Calculated properties

r²SCAN+U predicts that orthorhombic CrAlMgO₄ (Imma, no. 74) has a m_h* (∥ b) of 1.8 m_0 and an effective hole mass parallel to a of 3.2 m_0.
r²SCAN gives tetragonal PdLi₂H₂ (I4/mmm, no. 139) a Pd 4d orbital occupancy per atom of 9.5, a barycentre of the filled part of the Pd 4d band referenced to the Fermi energy of -3.24 eV, a H 1s orbital occupancy per atom of 1.4 and a barycentre of the filled part of the H 1s band referenced to the Fermi energy of -5.42 eV.
Experiment gives TiAgF6 (P-1) a volume of 14.10 Å³/atom (diffraction). r²SCAN+rVV10 predicts that monoclinic TiAgF₆ (C2/m, no. 12) has a volume of 13.7 Å^3/atom.
r²SCAN gives rhombohedral Pd₆Ba₂BP (R-3m, no. 166) a shear modulus of elasticity of 21.8 GPa, an elastic modulus of 61.1 GPa, a transverse contraction ratio of 0.40, a theoretical density of 8.36 g cm⁻³, a bulk modulus of 103 GPa and a universal anisotropy factor A_U of 0.68.